Computed values

* ScAsTe (space group Pnma): G0W0 from r²SCAN quasi-particle gap from single-shot GW 0.61 eV
* KSbCl₄ (space group P2/c): G0W0 from r²SCAN quasi-particle gap from single-shot GW 5.27 eV
* InSiSe₃ (space group R3̄): G0W0 from r²SCAN quasi-particle gap from single-shot GW 1.89 eV
* Sm₂Te₃ (space group Pnma): G0W0 from r²SCAN (remark: 4f levels left out) quasi-particle gap from single-shot GW 0.69 eV [lab value: band gap 0.7 eV]
* ilmenite KSbO₃: G0W0 from r²SCAN quasi-particle gap from single-shot GW 5.58 eV
* Li2Tl2GeTe4 (space group Fmm2): G0W0 from r²SCAN quasi-particle gap from single-shot GW 1.31 eV
* SiS₂ (space group P6₃mc): G0W0 from r²SCAN quasi-particle gap from single-shot GW 2.52 eV
* Ho(TeO₃)Cl (space group Pnma): G0W0 from r²SCAN (remark: 4f levels left out) quasi-particle gap from single-shot GW 6.23 eV
* wadeite-type Rb₂HfSi₃O₉: G0W0 from r²SCAN quasi-particle gap from single-shot GW 8.09 eV
* Ag2CdSiTeS3 (space group Cm): G0W0 from r²SCAN quasi-particle gap from single-shot GW 1.68 eV
* Lu₂Si₂O₇ (space group C2/m): G0W0 from r²SCAN quasi-particle gap from single-shot GW 7.60 eV [lab value: optical gap 7.15 eV (10 K, exciton peak in synchrotron VUV luminescence excitation)]
* LiBC (space group P6₃/mmc): G0W0 from r²SCAN quasi-particle gap from single-shot GW 1.68 eV
* α-Mg₂GeO₄: G0W0 from r²SCAN quasi-particle gap from single-shot GW 6.85 eV [lab value: Mg2GeO4 (spinel, Fd-3m): optical gap 5.1 eV (film, spectroscopic ellipsometry)]
* Sn2SiSe6 (space group Ibam): G0W0 from r²SCAN quasi-particle gap from single-shot GW 2.28 eV
* Ba3B6O11F2 (space group P21): G0W0 from r²SCAN quasi-particle gap from single-shot GW 8.53 eV
* BaTa₂O₆ (space group P3̄1m): G0W0 from r²SCAN quasi-particle gap from single-shot GW 6.65 eV [lab value: BaTa2O6 (orthorhombic): band gap 4.1 eV]
* PbHgO₂ (space group R3̄m), atoms: as cut, against: Si: G0W0 from r²SCAN quasi-particle gap from single-shot GW 2.22 eV
* CsTlO₂ (space group R3̄m), atoms: as cut, against: GaAs: G0W0 from r²SCAN quasi-particle gap from single-shot GW 2.18 eV
* Pb3Ti2O7 (space group I4/mmm), against: Si: G0W0 from r²SCAN quasi-particle gap from single-shot GW 2.83 eV
* pyrochlore Tm₂Ti₂O₇: G0W0 from r²SCAN (remark: 4f levels left out) quasi-particle gap from single-shot GW 4.68 eV
* ZnGaAsS (space group R3m): G0W0 from r²SCAN quasi-particle gap from single-shot GW 2.23 eV
* Sr2MgWO6 (space group P21/c): G0W0 from r²SCAN quasi-particle gap from single-shot GW 5.11 eV [lab value: Sr2MgWO6 (phase not stated): optical gap 3.6 eV (absorption onset, approximate)]
* Bi₂O₂(SO₃) (space group P1): G0W0 from r²SCAN quasi-particle gap from single-shot GW 3.64 eV
* SiO2 (space group Cm): G0W0 from r²SCAN quasi-particle gap from single-shot GW 9.84 eV [lab value: SiO2 (amorphous, fused silica): band gap 9.0 eV (298 K)]
* tetragonal Y₂Ge₂O₇: G0W0 from r²SCAN quasi-particle gap from single-shot GW 6.70 eV
* BaPbSi₂O₆ (space group Cmcm): G0W0 from r²SCAN quasi-particle gap from single-shot GW 6.35 eV
* PbAuO₂ (space group P1̄): G0W0 from r²SCAN quasi-particle gap from single-shot GW 1.26 eV
* Cs₂AgAl₃F₁₂ (space group R3̄m), atoms: as cut: G0W0 from r²SCAN quasi-particle gap from single-shot GW 7.97 eV
* K3BiO4 (space group P-1): G0W0 from r²SCAN quasi-particle gap from single-shot GW 3.75 eV
* SrTeO₄ (space group Pbcn): G0W0 from r²SCAN quasi-particle gap from single-shot GW 5.45 eV
* MoO3-II (space group P21/m): G0W0 from r²SCAN quasi-particle gap from single-shot GW 3.67 eV [lab value: MoO3 (Pnma): band gap 2.9 eV (direct)]
* Zr₃SnO₈ (space group P2): G0W0 from r²SCAN quasi-particle gap from single-shot GW 5.68 eV